First-principles data

[PET-OMAD-S (machine-learned potential)] ordered AlAs0.5Sb0.5 (R3m, rhombohedral): atomic volume = 25.9 A^3/atom
[Buckingham (force field)] TiO2-B: atomic volume = 11.9 A^3/atom [experimental value: TiO2 (P42/mnm): volume 10.39 Å³/atom (300 K, diffraction)]